With r2SCAN meta-GGA, we obtain for Ni2Cu2Al3Si in Pn-3m a volume of 12 Å³ per atom.
Calculations on La15Cu16InO16S16 in No. 107 with r2SCAN meta-GGA yield a volume of 17 Å³ per atom.
Calculations on K2Ba3Hf2O5ClF5 in P4/nmm with r2SCAN meta-GGA yield a volume of 17 Å³ per atom.
Calculations on Ta5S2 in I4/mmm with optB88-vdW yield a volume of 17 Å³ per atom.
Calculations on Bi2TiO5 in P1 with r2SCAN meta-GGA yield a volume of 15 Å³ per atom.
With r2SCAN meta-GGA, we obtain for CeNbO4 in No. 15 a volume of 14 Å³ per atom. Measurements on it find a volume of 13.52 Å³/atom (diffraction).
Calculations on LiNi7Mo8O32 in No. 3 with r2SCAN meta-GGA yield a volume of 12 Å³ per atom.
With r2SCAN+rVV10, we obtain for PbSb2(AsPO7)2(PO4)2 in No. 148 a volume of 14 Å³ per atom.
Calculations on Na2FeAlO4 in No. 7 with r2SCAN+U yield a volume of 13 Å³ per atom.
With r2SCAN+rVV10, we obtain for KBa3(CN2)(N3)F4 in No. 67 a volume of 18 Å³ per atom.
With r2SCAN meta-GGA, we obtain for AgSnF6 in No. 2 a volume of 15 Å³ per atom. In the lab, it shows a volume of 14.73 Å³/atom (diffraction).
With r2SCAN+rVV10, we obtain for Li2NiGe in F-43m a volume of 12 Å³ per atom.